Simulation summary

ordered Zr0.125Ti0.875Si (Pmmm) by r²SCAN => lattice parameter a 3.679 Å, cell length b 7.655 Å, c 8.451 Å, D_calc 4.542 g/cm^3, mean NN distance 2.643 Å
ordered Pt2Ge0.5Si0.5 (C2/m) by PET-OMat-S (machine-learned potential) => heat of formation -0.55 eV per atom
germanium(II) selenide, atomically thin sheet, +1.5% biaxial strain in its plane by GGA-PBEsol => direction-averaged hole mass mh (harmonic mean) 0.297 m0
MnFe2Pd4Pt5 (Pmm2), on the lattice of MnFe2Pd4Ni5 by GGA-PBEsol => magnetic moment 1.03 μ_B/atom
NaCl-type strontium monoselenide by PBE0@PBE => calculated direct band gap 4.508 eV [experiment: smallest direct gap = 4.47 eV (single crystal, optical spectra)]
MnPtNi6 (Pmm2) by r²SCAN => average DOS within approximately ±0.2 eV of the Fermi level 1.076 states/eV per atom, spin polarization near EF -71.56 %, maximum site-projected spin moment 3.701 μB
HfMoC (P3m1) by PET-OMAD-S (machine-learned potential) (remark: without LO-TO splitting) => highest Γ-point phonon frequency 634 cm^-1
In2GaAlO6 (P-6m2) by r²SCAN => direction-averaged hole mass mh (harmonic mean) 1.890 m0, G_VRH 90.41 GPa, Hill-averaged Young's modulus 236.2 GPa, elastic modulus C11 308.2 GPa, elastic modulus C12 160.4 GPa
LaPd5 (P6/mmm) by GGA-PBE => V/N 18.8 A^3/atom [experiment: volume = 17.97 Å³/atom (diffraction)]
CaCd2As2 (P-3m1), -1.5% biaxial strain in the (0001) plane by PBEsol+D3 (remark: without LO-TO splitting) => highest Γ-point phonon frequency 203 cm^-1
LaPd2Sb2 (P4/nmm) by GGA-PBEsol => average DOS within approximately ±0.2 eV of the Fermi level 0.364 states/eV per atom
NaMgAs (P4/nmm) by GW (G0W0@LDA) => calculated band gap 1.62 eV
PbGeO4 (Pmn21) by SevenNet-0+D3(BJ) (machine-learned potential) => G_VRH 61.54 GPa, Hill-averaged Young's modulus 162.7 GPa
rutile germanium(IV) oxide by LDA => calculated direct band gap 0.872 eV [experiment: band gap = 4.68 eV (rutile, 10 K, optical absorption)]
RuPdZnPb (P4mm), -0.8% biaxial strain in the (001) plane by r2SCAN+rVV10 => V/N 16.0 A^3/atom
Pd3Sn (P-6m2) by GGA-PBE (remark: doubtful) => average DOS within approximately ±0.2 eV of the Fermi level 0.685 states/eV per atom